- monoclinic GaTeI in P2_1/c, #14: PBE magnetic moment per atom 0.0 μ_B/atom
- monoclinic lithium lead oxide Li2Pb2O5 in P2_1/m, #11: r2SCAN calculated direct band gap 1.28 eV
- β-Ag2Te in P2_1/c, #14: r²SCAN+rVV10 D_calc 8.24 g/cm³, energy above the convex hull of competing phases 34 meV atom⁻¹, energy of cohesion 3.00 eV/atom, density of states at the Fermi energy 0.00 per eV per atom; vs experiment: density = 8.5 g/cm³ (hessite), cohesive energy = 2.82 eV per atom (heats of formation)
- Ca8Se7 in Fm-3m: HSE06, on r²SCAN's cells dE_g/d(ln V) (HSE06) 0.95 eV, rate of change of the HSE06 band gap with pressure -20.4 meV per GPa
- cubic GeSiH2 in P2_13, #198: r2SCAN volume 16 Å^3/atom
- hexagonal uranium iridium indium hydride U3Ir3In3H2 in P-62m, #189: r2SCAN formation energy from the elements -0.5 eV/atom
- CaSnN2 in R-3m: evGW0 calculated electronic band gap 2.9 eV; vs experiment: band gap = 2.3 eV (UV-vis diffuse reflectance)
- kagome metal CsTi3Bi5: r²SCAN+rVV10 magnetic moment per atom 0.0 μ_B/atom
- orthorhombic sodium manganese oxide NaMnO2 in Cmmm, #65: r2SCAN magnetic moment per atom 0.0 μ_B/atom
- tetragonal Mn4FeAl3 intermetallic in I4/mmm, #139: r2SCAN maximum magnetic moment on an individual atom 2.98 Bohr magnetons, magnetisation μ_0M 1.52 T, spin polarization ratio at the Fermi energy (absolute value) 49 %, E(lowest non-FM order) − E(FM) 11 meV per magnetic atom
- hexagonal strontium thorium fluoride SrThF6 in P-6, #174: DD-r²SCANH with spin-orbit coupling calculated electronic band gap 12.6 eV
- orthorhombic YNiIr intermetallic in Imma, #74: r2SCAN volume 16 Å^3/atom
- PbHgF4 in Pmc21: optB86b-vdW magnetic moment per atom 0.0 μ_B/atom
- Lu3O4I in Cmcm: r2SCAN D_calc 8.88 g/cm³, energy above the convex hull of competing phases 34 meV atom⁻¹, energy of cohesion 6.67 eV/atom
- BaSrIr2Sn2 in P4/nmm: r2SCAN bulk modulus B 46 GPa
- tetragonal strontium indium tantalum oxide Sr2InTaO6 in I4/m, #87: r²SCANh magnetic moment per atom 0.0 μ_B/atom